We ran r2SCAN+SOC on VMnIn2 (F-43m) and found that its net magnetization is 1.84 μ_B/atom.
When powellite (CaMoO4) (+3% biaxial strain in the (110) plane) is calculated with DFT (r2SCAN), the static k value is 11.9. Measurements on unstrained CaMoO4 (I41/a) find a static permittivity of 10.79.
When tetragonal MgZr2Rh (P4mm, #99) (at 1.5 GPa) is calculated with hybrid DFT (HSE06), the atomic volume is 19.3 Å^3/atom.
When tetragonal MgLi2SnS4 (I-42m, #121) is calculated with hybrid DFT (HSE06), the E_form is -1.17 eV/atom.
We ran DFT (r2SCAN) on trigonal Hf2TiGeC4 (P3m1, #156) (on the lattice of Hf2TiSiC4) and found that its average nearest-neighbor distance is 2.041 Å and its average nearest-neighbor distance at the 4-coordinate Ge site is 2.048 Å.
When HfZr3N4 (Pm-3m) is calculated with DFT (r2SCAN), the mass per unit volume is 8.836 g/cm3, the average nearest-neighbor distance is 2.285 Å, the lattice parameter a is 4.571 Å and the average nearest-neighbor distance at the 6-coordinate Zr site is 2.285 Å.
We ran rVV10 on CdI2-type SiS2 (P-3m1) (-1.5% biaxial strain in the (0001) plane) (remark: without LO-TO splitting) and found that its maximum zone-center phonon frequency (no LO-TO splitting) is 559 cm-1. Experimentally, unstrained SiS2 (bulk chain structure of edge-sharing tetrahedra, Ibam) has a highest zone-centre phonon of 630 cm⁻¹ (Raman).
We ran DFT (PBEsol) on monoclinic GaAl3N3P (Cm, #8) and found that its minimum optical phonon frequency ω_min at the Γ point (imaginary modes negative) is 133.3 cm-1.
We ran PBEsol+U on tetragonal TiGeO4 (I-4m2, #119) (-3.6% biaxial strain in the (110) plane) and found that its total energy per atom referenced to zero strain is 23.95 meV atom⁻¹ and its ⟨σ_∥⟩ (tension positive) is -9.606 GPa.
We ran hybrid DFT (HSE06) on triclinic KB3S5 (P1, #1) (+2.4% uniaxial strain along [010], other dimensions held) and found that its average nearest-neighbor distance is 1.987 Å, its shortest bond length from B to its first coordination sphere is 1.767 Å and its longest B bond length in the first coordination shell is 1.974 Å.
When rhombohedral Zr2In2N (R-3m, #166) is calculated with PET-MAD-S 1.6 (machine-learned potential), the atomic volume is 19.2 Å^3/atom.
We ran DFT (PBEsol) on tetragonal NaBaAgSnS4 (I-4, #82) and found that its E_form is -1.01 eV/atom.
We ran DFT (PBEsol) on K2Pb2S3 (C2/m) and found that its electron effective mass is 0.71 m₀.
When orthorhombic TaRuFeZn (Imm2, #44) is calculated with DFT (PBEsol), the density of electronic states g(E) within roughly 0.4 eV on either side of the Fermi level is 0.909 states/eV per atom, the spin polarisation in the vicinity of the Fermi level is -41.95 % and the largest atomic spin magnetic moment is 0.700 μB.
We ran evGW0@r2SCAN on LiTiRhPb (F-43m) and found that its calculated minimum direct energy gap is 1.837 eV.
We ran BEEF-vdW on rhombohedral Ta2CoAl3 (R-3m, #166) (at 2.5 GPa) and found that its atomic volume is 14.6 Å^3/atom.
We ran hybrid DFT (HSE06) on monoclinic SrCaCdTeO6 (Cm, #8) and found that its atomic volume is 13.4 Å^3/atom.
When cubic TiRh3 (Pm-3m, #221) is calculated with PET-OMat-S (machine-learned potential), the minimum optical phonon frequency ω_min at the Γ point (imaginary modes negative) is 161.8 cm-1.
We ran hybrid DFT (HSE06) on monoclinic Ba4AsBrCl4 (Cm, #8) and found that its mass per unit volume is 3.736 g/cm3, its average nearest-neighbor distance is 3.149 Å, its lattice parameter a is 19.65 Å, its unit cell dimension b is 4.814 Å, its cell length c is 8.694 Å and its ∠(a, c) of the conventional cell is 113.9 deg.
When monoclinic CaZn2H3O3F3 (Cm, #8) is calculated with WC (remark: doubtful: it includes the strain energy of another functional's geometry), the mixing enthalpy with respect to R3m CaHOF and R3m ZnHOF is 2.116 meV atom⁻¹.
We ran DFT (r2SCAN) on tetragonal ZnSc2SnN4 (I-4, #82) and found that its static k value is 11.7.
We ran DD-r2SCANH on rhombohedral ordered Mg0.6Zn0.4O (R-3m, #166) and found that its calculated E_g is 6.26 eV.
We ran TASK on monoclinic GaAlB2P4 (Cm, #8) and found that its reciprocal of the direction-averaged inverse hole effective mass is 0.284 m₀.
When tetragonal MgScNO (P4/mmm, #123) is calculated with r2SCAN+rVV10, the atomic volume is 10.5 Å^3/atom.